When rhombohedral Au2AlInO4 (R-3m) (with the lattice vectors of Au2AlGaO4) is calculated with DFT (r2SCAN), the Hill-averaged shear modulus GH is 40.84 GPa, the isotropic Young's modulus in the Voigt–Reuss–Hill (VRH) scheme is 116.2 GPa, the elastic constant C11 is 325.4 GPa, the elastic constant C12 is 161.2 GPa and the elastic constant C13 is 186.2 GPa.
We ran hybrid DFT (HSE06) on monoclinic CsH3Cd2S2O10 (C2/m) (with the lattice vectors of CsH3Cu2S2O10) and found that its calculated Eg (direct) is 5.193 eV.
We ran DFT (r2SCAN) on hexagonal V2CO (P6_3/mmc) and found that its near-Fermi-level density of states (DOS, window half-width ≈ 0.2 eV) is 0.549 states/eV per atom.
We ran DFT-PBEsol on orthorhombic SrCaLu4O8 (Amm2) and found that its calculated Eg (direct) is 2.978 eV.
When monoclinic Cd2HgZnS4 (Pm) is calculated with DFT (r2SCAN), the shortest center-to-vertex distance in the Hg coordination polyhedron is 2.543 Å and the d_max from Hg to its first coordination shell is 2.559 Å.
We ran PET-MAD-S 1.6 (machine-learned potential) on tetragonal Fr2NaLiTe2 (P-4m2) and found that its elastic constant C44 is 4.47 GPa, its ν (Hill average) is 0.318, its aggregate compressional wave velocity VP is 2.041 km/s, its S-wave velocity of the polycrystalline material is 1.055 km/s and its Debye temperature from elastic wave velocities is 103.6 K.
We ran PBEsol+SOC on rhombohedral Zr2SnB (R-3m) and found that its E_f is -0.63 eV/atom.
We ran vdW-DF3-opt1 on tetragonal NbPt3 (I4/mmm) (biaxial ε∥ = +1.2%, (001) plane) and found that its calculated band gap Eg is 0.00 eV.
When MnFeRhGe (F-43m) (-2.4% biaxial strain in the (111) plane, other dimensions held) is calculated with PET-OMat-S (machine-learned potential), the total energy per atom referenced to zero strain is 22.36 meV per atom and the ⟨σ∥⟩ (tension positive) is -12.76 GPa.
We ran DFT (LDA) on tetragonal Pt8Ni (I4/mmm) and found that its calculated band gap Eg is 0.00 eV.
We ran GFN1-xTB (tight binding) on monoclinic ZrSe3 (P2_1/m) (remark: doubtful: it relaxed to a cell whose proportions differ from the given one's by over 8%) and found that its V/N is 22.0 A^3/atom. In the lab, it shows a volume of 23.74 Å³/atom (diffraction).
When lakargiite (CaZrO3) ([010] axis strained by +1.6%, remaining dimensions unchanged) is calculated with DFT (r2SCAN), the average nearest-neighbour interatomic distance is 2.156 Å, the shortest center-to-vertex distance in the O coordination polyhedron is 2.098 Å and the d_max from O to its first coordination shell is 2.458 Å.
When trigonal ordered InTe0.5Se0.5 (P3m1) is calculated with SevenNet-0+D3(BJ) (machine-learned potential), the V/N is 32.3 A^3/atom.
When tetragonal ReRh5Ni2 (I4/mmm) is calculated with mBEEF, the near-Fermi-level density of states (DOS, window half-width ≈ 0.2 eV) is 0.921 states/eV per atom, the spin polarisation of the electronic states near the Fermi level is -20.16 % and the largest local magnetic moment (spin contribution) is 0.779 μ_B.
When monoclinic C5FeO5 (C2/c) (external pressure of 2 GPa) is calculated with DD-r2SCANH, the calculated Eg (direct) is 6.464 eV.
When Mo3Pt2Cu3 (R32) is calculated with MACE-MPA-0 (machine-learned potential), the Hill-averaged shear modulus GH is 69.09 GPa, the isotropic Young's modulus in the Voigt–Reuss–Hill (VRH) scheme is 189.1 GPa, the elastic constant C11 is 331.2 GPa, the elastic constant C12 is 188.3 GPa, the elastic constant C13 is 196.5 GPa and the elastic constant C33 is 332.0 GPa.
When Rh6AgAuZn4 (I4/mmm) is calculated with hybrid DFT (HSE06) (remark: doubtful: it includes the strain energy of another functional's geometry), the E_f is -0.23 eV/atom.
We ran hybrid DFT (HSE06) on trigonal Ti2SnPtS8 (P3m1) and found that its calculated band gap Eg is 0.88 eV.
When orthorhombic Mg3Be2Se4Te (Imm2) is calculated with hybrid DFT (HSE06), the calculated Eg (direct) is 2.396 eV.
When orthorhombic TaAu3 (Pmmn) is calculated with DFT-PBEsol, the Debye temperature from elastic wave velocities is 247.6 K.
When tetragonal Rb2SbSeCl5 (I4mm) is calculated with PET-MAD-S 1.6 (machine-learned potential), the E_f is -1.39 eV/atom.
We ran DFT-PBEsol on orthorhombic MnCo3Ni2 (Amm2) and found that its near-Fermi-level density of states (DOS, window half-width ≈ 0.2 eV) is 1.404 states/eV per atom, its spin polarisation of the electronic states near the Fermi level is -6.44 % and its largest local magnetic moment (spin contribution) is 1.364 μ_B.
When trigonal ZrWSnS6 (P3m1) is calculated with r2SCAN+rVV10, the calculated band gap Eg is 0.00 eV.
When cubic Ir21B6Sn2 (Fm-3m) (external pressure of 20 GPa) is calculated with DFT-PBEsol, the V/N is 12.3 A^3/atom.
We ran AK13 on rhombohedral Ti3PtS8 (R-3m) and found that its conduction-band effective mass is 0.57 m_e.
We ran DFT (r2SCAN) on orthorhombic Ti3NbAlCo (Amm2) and found that its magnetization M is 0.18 μB per atom.
When orthorhombic Hf7AlC2N2 (Pmm2) is calculated with PET-OMAD-S (machine-learned potential), the V/N is 15.1 A^3/atom.
When monoclinic CsAlS2 (C2/c) is calculated with hybrid DFT (HSE06), the cell length a is 7.638 Å, the cell length b is 12.45 Å, the unit-cell parameter c is 5.790 Å, the theoretical density is 2.914 g/cm3, the average nearest-neighbour interatomic distance is 2.618 Å and the cell angle beta (conventional cell) is 112.0 °.
When monoclinic Ti8CoIr (P2_1/m) (shear strain of +2.25% between the [001] and [100] directions) is calculated with DFT (r2SCAN), the near-Fermi-level density of states (DOS, window half-width ≈ 0.4 eV) is 1.182 states/eV per atom, the total energy per atom referenced to zero strain is 1.666 meV per atom and the shear stress τ is 1.493 GPa.
We ran MACE-MPA-0 (machine-learned potential) on hexagonal YLiO2 (P6_3/mmc) and found that its Hill-averaged shear modulus GH is 23.01 GPa, its isotropic Young's modulus in the Voigt–Reuss–Hill (VRH) scheme is 63.73 GPa, its elastic constant C11 is 168.0 GPa, its elastic constant C12 is 50.94 GPa, its elastic constant C13 is 44.82 GPa and its elastic constant C33 is 218.2 GPa.
When rhombohedral ScCuO3 (R-3c) is calculated with SevenNet-0 (machine-learned potential), the V/N is 10.2 A^3/atom.
We ran rev-vdW-DF2 on rhombohedral CrAs2Se6 (R3) and found that its near-Fermi-level density of states (DOS, window half-width ≈ 0.2 eV) is 0.517 states/eV per atom, its spin polarisation of the electronic states near the Fermi level is 70.92 % and its largest local magnetic moment (spin contribution) is 2.466 μ_B.